[DFT (LDA)] trigonal yttrium gallium nitride YGa2N3 [P3m1]: hole conductivity effective mass (directional harmonic mean) = 2.250 m₀
[DFT-PBE] trigonal MgHgNF [P3m1]: bulk modulus B0 = 67 GPa
[WC] orthorhombic intermetallic FeCoPtNi [Pmmm] (remark: doubtful: it includes the strain energy of another functional's geometry): ΔEf = -0.12 eV/atom
[DFT-PBEsol] monoclinic intermetallic Nb4Co7Cu [P2/m], +1.5% uniaxial strain along [001], other dimensions held: density of states within about 0.4 eV of the Fermi energy = 1.480 states/eV per atom, elastic strain energy = 3.395 meV/atom, uniaxial stress (tension positive) = 5.434 GPa
[r²SCAN+rVV10] monoclinic Hf2ZrCN2 [C2], Imm2 order: density of states within about 0.4 eV of the Fermi energy = 0.238 states/eV per atom
[PW91] NbZrGe2Si8 [Amm2]: density of states within about 0.4 eV of the Fermi energy = 0.334 states/eV per atom
[SevenNet-0 (machine-learned potential)] InGaSSe, ultrathin sheet, +1.5% biaxial strain in its plane (remark: without LO-TO splitting): ω_max(Γ) = 258 1/cm
[DFT-r2SCAN] antifluorite beryllium carbide, +2.4% biaxial strain in the (110) plane: theoretical bandgap = 1.26 eV
[r²SCAN+rVV10] Sc2Ge2Se2S3 [P3m1], +1% biaxial strain in the (0001) plane: theoretical minimum direct band gap = 0.982 eV
[LAK] cubic magnesium zinc oxide Mg3ZnO4 [Pm-3m] (remark: doubtful): hole conductivity effective mass (directional harmonic mean) = 0.771 m₀
[DFT-r2SCAN] monoclinic platinum palladium nickel silicide PtPdNi2Si4 [Pm] (remark: doubtful: it includes the strain energy of another functional's geometry): ΔEf = -0.51 eV/atom
[DFT-HSE06] rhombohedral chromium aluminum oxide CrAl3O6 [R3], at 6 GPa: largest atomic spin magnetic moment = 2.863 μ_B
[PBE+D3(BJ)] hexagonal niobium molybdenum sulfide NbMoS4 [P-6m2], -0.75% uniaxial strain along [11-20]: density of states within about 0.2 eV of the Fermi energy = 0.427 states/eV per atom, elastic strain energy = 0.652 meV/atom, uniaxial stress (tension positive) = -1.398 GPa
[rSCAN] monoclinic cadmium manganese telluride CdMnTe2 [Cm], +2.25% shear strain between [100] and [010]: magnetic moment = 0.00 μB/atom
[DFT-PBE] tetragonal HgZn2PAs [P4mm]: atomic volume = 22.4 Å³/atom
[PET-OMat-S+D3(BJ) (machine-learned potential)] aluminum nitride (AlN): transverse elastic wave velocity in the polycrystal = 6.146 km s⁻¹, Debye temperature ΘD from the average sound velocity = 929.4 K; vs experiment: transverse speed of sound = 6333 m/s (wurtzite), Debye temperature = 1150 K (wurtzite)
[DFT-PBEsol] orthorhombic tridymite (silica) [C222_1]: lattice parameter along the a axis = 4.975 Å, unit-cell parameter b = 8.842 Å, c lattice constant = 8.331 Å, ρ = 2.178 g cm⁻³, average nearest-neighbor distance ⟨dNN⟩ = 1.624 Å; vs experiment: a = 5.034, b = 8.755, c = 8.212 Å (diffraction, on the paper's own axes), density = 2.26 g/cm³ (α-tridymite, natural mineral)
[r²SCAN0] Na2H4NiSe2O10 [P-1]: largest atomic spin magnetic moment = 1.795 μ_B
[DFT (LDA)] rhombohedral tantalum hemicarbide (Ta2C) [R-3m]: theoretical bandgap = 0.00 eV; vs experiment: Ta2C (hexagonal): band gap = 0 eV (metallic, no gap)
[DFT-PBE] tetragonal yttrium scandium indium nitride Y2ScInN4 [I4/mmm]: ΔEf = -1.18 eV/atom
[DFT-PBEsol] NaSbTe2 [R-3m], +1.2% uniaxial strain along [0001]: elastic strain energy = 0.325 meV/atom, uniaxial stress (tension positive) = 0.364 GPa
[DFT-PBE] orthorhombic MgZnGeO4 [Imma], -1% uniaxial strain along [100]: theoretical minimum direct band gap = 1.990 eV
[DFT-PBEsol] monoclinic zinc tungstate: shortest Zn–X distance (X in the first shell) = 2.036 Å, longest Zn bond length in the first coordination shell = 2.190 Å
[DFT-PBE] layered perovskite Sr2MoO4 [I4/mmm], at 8 GPa: atomic volume = 13.8 Å³/atom
[WC] hexagonal Ti3C2Si [P6_3/mmc]: density of states within about 0.4 eV of the Fermi energy = 0.314 states/eV per atom
[DFT-r2SCAN] Ca2CuO2Br2, ultrathin sheet: density of states within about 0.2 eV of the Fermi energy = 0.115 states/eV per atom
[DFT-r2SCAN] tetragonal Au2ZnSiS4 [I-42m], at 2 GPa: conduction-band effective mass = 0.16 m₀
[DFT (LDA)] hexagonal tantalum diselenide (TaSe2) [P6_3/mmc], at 1 GPa: density of states within about 0.2 eV of the Fermi energy = 0.820 states/eV per atom
[DFT-r2SCAN] Pb2Mn2Si2O9 [C2221]: magnetic moment = 0.53 μB/atom
[DFT-PBE] cubic intermetallic MoCd3 [Pm-3m]: density of states within about 0.2 eV of the Fermi energy = 0.525 states/eV per atom, average electron speed at the Fermi level = 2.564 10⁵ m/s, VRH shear modulus G = 46.11 GPa, Young's modulus (Voigt–Reuss–Hill average) = 120.4 GPa, elastic tensor component C11 = 140.5 GPa, elastic tensor component C12 = 84.91 GPa
[DFT-PBE] tetragonal strontium manganese oxide Sr2MnO4 [I4/mmm], -0.8% biaxial strain in the (001) plane: lattice strain perpendicular to the (001) planes = 0.546 %
[PET-OMat-S+D3(BJ) (machine-learned potential)] rhombohedral HfSiC2 [R3m], at 3 GPa: atomic volume = 12.8 Å³/atom